First-principles data

Formula, Space group, Case, Theory, ΔE_f [eV/atom], expt.
V2NiCuSi2, Pmc21, -, DFT (r2SCAN), -0.46, -
Ca2O3Zr, Pm, -, DFT (r2SCAN), -3.08, -
MgZrSe3, Imma, -, DFT (r2SCAN), -1.50, -
Ba3Bi2O7, I4/mmm, -, DFT (r2SCAN), -2.12, -
Fe2NiO6Si, Cmcm, -, r2SCAN+U, -2.01, -
Ni2Sb2Te5, C2/m, -, r2SCAN+rVV10, -0.16, -
S, P2_1/c, -, r2SCAN+D4, 0.06, "S (monoclinic, P21/c): formation enthalpy = 0.071 kcal/mol (298.15 K)"
CHfMn2N4, P2/c, -, DFT (r2SCAN), -0.79, -
Ta2RhZn, P4/mmm, -, DFT (r2SCAN), -0.33, -
Ba3P3Ru, P-1, -, DFT (r2SCAN), -1.11, -
Bi2HfO6Pd, P2_1/c, -, r2SCAN+rVV10, -1.95, -
LiNiO2, I4_1/amd, -, r2SCAN+U, -1.50, "LiNiO2 (R-3m): formation enthalpy = -593.2 kJ/mol (powder, 298 K, high-temperature oxide melt drop solution calorimetry)"
Al2CN, R-3m, -, DFT (r2SCAN), -0.56, -
Cu2Nb, I4/mmm, -, DFT (r2SCAN), 0.07, -
Fe8PdRh3, Immm, -, DFT (r2SCAN), -0.14, -
CoCs2Fe2O6, Cm, -, hybrid DFT (HSE06), -1.55, -
Ga3Nb3O18Sr5Ti, P3, -, DFT (r2SCAN), -2.92, -
La2CoN2, I4/mmm, -, r2SCAN+rVV10, -1.22, -
As5RuSi2Sn, P-1, -, r2SCAN+rVV10, -0.09, -
Ag3Ge2, P-3m1, -, DFT (r2SCAN), 0.31, -
ScRuTe3, P21/m, no spin, r2SCAN+rVV10, -0.76, -
K13Fe17O32, I-4, -, hybrid DFT (HSE06), -1.75, -
Bi2LuV, I4/mmm, -, r2SCAN+rVV10, -0.18, -
O5Sr2Y2, P-1, -, DFT (r2SCAN), -3.38, -
CuSiZr2, P4/mbm, -, DFT (r2SCAN), -0.58, -
SeTa, R-3m, -, r2SCAN+rVV10, -0.69, -
Co3N5W, P3m1, no spin, DFT (r2SCAN), 0.01, -
CuPSe2SiZn, I-42d, -, r2SCAN+rVV10, -0.44, -
Sc2Ta2N, R-3m, -, DFT (r2SCAN), -0.62, -
Cu2Fe2Se3Te, C2, -, DFT (r2SCAN), -0.28, -
Ca2MgS3, Pnma, -, DFT (r2SCAN), -2.04, -
GePdS6Sb2, P-1, -, r2SCAN+rVV10, -0.34, -